Computed values

crystal  space group  case  observed  theory  volume [Å³/atom]
Ti5Se  C2/m  no spin  -  r2SCAN meta-GGA  17
Zr15N16  P-1  -  -  r2SCAN+rVV10  12
TcIr3  P63/mmc  -  -  r2SCAN meta-GGA  14
MgPa3O8  Pm-3m  -  -  HSE06 hybrid DFT  13
Zr2Ti3Os  R-3m  -  -  r2SCAN meta-GGA  18
MnCo2In8  No. 65  -  -  r2SCAN meta-GGA  22
MnAl2  No. 123  -  -  r2SCAN meta-GGA  15
Ag8In8Te7Se8I  C2  -  -  HSEsol  30
Mg5Pd6Bi  No. 65  -  -  r2SCAN meta-GGA  17
Ca3In2Cl8  No. 12  -  -  r2SCAN+rVV10  31
Sr2NiRh  No. 160  -  -  r2SCAN meta-GGA  31
NaInTe2  R-3m  -  NaInTe2 (I4/mcm): volume = 31.53 Å³/atom (diffraction)  r2SCAN+rVV10  30
defect chalcopyrite ZnIn2Te4  -  -  -  r2SCAN+rVV10  34
Fe2P2O7  No. 2  -  volume = 11.12 Å³/atom (diffraction)  HSE06 hybrid DFT  11
LiTmCu4  No. 216  -  -  r2SCAN meta-GGA  14
Mg2CdZn2Se5  No. 119  -  -  r2SCAN+rVV10  25
Tm5IrSb2  No. 55  -  -  r2SCAN+rVV10  25
Ag5Ga  No. 189  -  -  r2SCAN+rVV10  17
TiV2Mo  No. 71  -  -  r2SCAN meta-GGA  15
ScIr2Sn2  No. 59  -  -  r2SCAN+rVV10  19
FeGaGe  No. 69  -  -  r2SCAN meta-GGA  15
Ca8O7(O2)  Immm  no spin  -  r2SCAN meta-GGA  14
PdGa2  Fm-3m  -  -  r2SCAN meta-GGA  17
Ba2OBr2  No. 72  -  -  HSE06 hybrid DFT  32